Calculated properties

GGA-PBE predicts that monoclinic Ge2Sb2Te5 in Cm, No. 8 has a cell volume per atom of 32.2 Å^3/atom.
SCAN predicts that trigonal Sn2GeSeTe2 in P-3m1, No. 164 has a cell volume per atom of 28.3 Å^3/atom.
r²SCAN gives ZnGeN2 in Ima2 (at 15 GPa) a cell volume per atom of 11.2 Å^3/atom. Measurements on ZnGeN2 (Pna21) at ambient pressure find a volume of 11.40 Å³/atom (diffraction).
GGA-PBE gives monoclinic Ge3Bi2Se3Te3 in C2/m, No. 12 a cell volume per atom of 29.5 Å^3/atom.
SevenNet-l3i5 (machine-learned potential) predicts that La4Ni3O10 in I4/mmm has a cell volume per atom of 12.4 Å^3/atom. Experiment gives La4Ni3O10 (Cmce) a volume of 12.16 Å³/atom (diffraction).
GGA-PBE predicts that monoclinic YScIn2N4 in Cm, No. 8 ((100) biaxial strain, ε = -1%) has a cell volume per atom of 12.9 Å^3/atom.
EAM (force field) gives tetragonal WTi2 in I4/mmm, No. 139 ((001) biaxial strain, ε = +0.75%) a cell volume per atom of 17.0 Å^3/atom.
r²SCAN+D3(BJ)-ATM gives pyrochlore Lu2Ti2O7 in Fd-3m, No. 227 a cell volume per atom of 11.3 Å^3/atom.
PBE+D3(BJ) predicts that hexagonal MoVS4 in P-6m2, No. 187 (-1% [1-100] uniaxial strain) has a cell volume per atom of 16.7 Å^3/atom.
GGA-PBE gives trigonal ordered Mg0.25Cd0.75S0.5Te0.5 in P3m1, No. 156 a cell volume per atom of 30.1 Å^3/atom.
PBE+D3(BJ) gives AgAlTe2 in I-42d (+0.75% biaxial strain in the (001) plane) a cell volume per atom of 30.7 Å^3/atom. In the lab, unstrained AgAlTe2 (I-42d) shows a volume of 29.31 Å³/atom (diffraction).
PBEsol+D3(BJ) gives trigonal ordered Mg2Ge0.5Si0.5O4 in P3m1, No. 156 a cell volume per atom of 10.5 Å^3/atom.